{"compound": "AlSe", "space_group": "#12", "system": "isolated sheet, 3-layer slab", "method": "HSE06@PBE", "VBM depth below vacuum [eV]": 5.32}
{"compound": "wolframite WNiO4", "expt.": "band gap = 2.97 eV (wolframite), ordered moment = 2.25 μB (for Ni, by neutron diffraction, on a single crystal)", "method": "HSE06", "remark": "not the ground state", "calculated largest E_g near the Fermi energy [eV]": 3.332, "calculated E_LUMO − E_HOMO [eV]": 3.332, "highest spin magnetic moment among all atomic sites [μB]": 1.729}
{"compound": "PdTiGe", "space_group": "#189", "system": "(10-10) surface, 7.6-Å-thick slab", "method": "r²SCAN", "workfunction [eV]": 4.32}
{"compound": "Y2O3", "space_group": "#167", "system": "neutral V_O, O-rich environment, 30 atoms per supercell", "method": "LDA", "remark": "doubtful: it includes the strain energy of another functional's geometry", "defect formation enthalpy ΔH_f [eV]": 7.37}
{"compound": "rutile HfO2", "space_group": "P42/mnm", "system": "(001) surface, 8.0 Å film", "method": "PBEsol", "remark": "doubtful: it includes the strain energy of another functional's geometry", "surface formation energy [J/m²]": 2.22}
{"compound": "SrCaZr2Al8", "space_group": "Cm", "method": "PBEsol", "density of states within about 0.4 eV of the Fermi energy [states/eV per atom]": 0.482}
{"compound": "Pt6GeSn", "space_group": "#123", "method": "PET-OMat-S (machine-learned potential)", "cell volume per atom [Å3/atom]": 16.2}
{"compound": "WNbS4", "space_group": "#51", "system": "isolated sheet, 2-layer slab", "method": "PBE+D3(BJ)", "workfunction [eV]": 5.91}
{"compound": "FePd", "space_group": "R-3m", "method": "PBE", "lowest zone-centre optic mode frequency (negative when imaginary) [cm⁻¹]": 111.2}
{"compound": "Ni2PAs", "space_group": "#187", "system": "(11-20) surface, 8.7-Å-thick slab", "method": "rVV10", "workfunction [eV]": 5.15}
{"compound": "NiAl5", "space_group": "Cmmm", "method": "revPBE", "density of states within about 0.2 eV of the Fermi energy [states/eV per atom]": 0.451}
{"compound": "GaInN2", "space_group": "R-3m", "system": "(11-20) surface, 9.5 Å film", "method": "PET-OMAD-S+D3(BJ) (machine-learned potential)", "surface formation energy [J/m²]": 2.14}
{"compound": "MoGeSi", "space_group": "#107", "system": "Sb_Ge, site fraction 1/9", "method": "PET-OMat-S (machine-learned potential)", "energy of substitution [eV]": 1.21}
{"compound": "zinc-blende SiGe", "space_group": "#216", "method": "GFN1-xTB (tight binding)", "cell volume per atom [Å3/atom]": 23.1}
{"compound": "Mo4S5SeTe2", "space_group": "P3m1", "system": "neutral Mo vacancy (site 4 of 4), 36-atom cell", "method": "rev-vdW-DF2", "average nearest-neighbor outward relaxation at the defect site [Å]": 0.028, "greatest distance moved by any host atom [Å]": 0.154}
{"compound": "Ta3CN2", "space_group": "#155", "system": "neutral V_N, pure-element reservoirs, 24-atom supercell", "method": "optB86b-vdW", "remark": "doubtful: it includes the strain energy of another functional's geometry", "defect formation enthalpy ΔH_f [eV]": 4.15}
{"compound": "Ti2GeSi3", "space_group": "#5", "method": "PBEsol", "density of states within about 0.2 eV of the Fermi energy [states/eV per atom]": 0.359}
{"compound": "ZrTiSi2", "space_group": "Pmn21", "system": "(100) surface, 7.5 Å film", "method": "PBE", "surface formation energy [J/m²]": 1.82}
{"compound": "SiSn", "space_group": "#156", "system": "Bi_Sn (next to 4 Sn), site fraction 1/12", "method": "PBEsol", "unit cell dimension a [Å]": 4.218, "c-axis lattice parameter [Å]": 10.50, "mean distance between the dopant and its 4 nearest neighbours [Å]": 2.871, "relative change in volume per atom [%]": 1.025}
{"compound": "Mo3WS5Se3", "space_group": "#8", "system": "neutral Se_S (site 4 of 5), 24-site supercell", "method": "PBE+D3(BJ)", "average nearest-neighbor outward relaxation at the defect site [Å]": 0.025, "greatest distance moved by any host atom [Å]": 0.027}
{"compound": "Sb6Se2Te7", "space_group": "#12", "system": "isolated sheet, 2-layer slab", "method": "r2SCAN+D3(BJ)", "VBM depth below vacuum [eV]": 4.98}
{"compound": "WC-type MoN", "system": "(11-20) surface, 4.3-Å-thick slab", "method": "PBEsol", "surface formation energy [J/m²]": 2.35}
{"compound": "FeBiO3", "space_group": "#161", "system": "(11-20) surface, 10.9-Å-thick slab", "method": "PBEsol", "remark": "not the ground state", "geometric slab thickness excluding atomic radii [Å]": 10.31, "minimum interatomic distance [Å]": 1.771}
{"compound": "GeSi3O8", "space_group": "#12", "method": "PBEsol", "unit cell dimension a [Å]": 8.487, "unit-cell edge length b [Å]": 5.474, "c-axis lattice parameter [Å]": 4.255}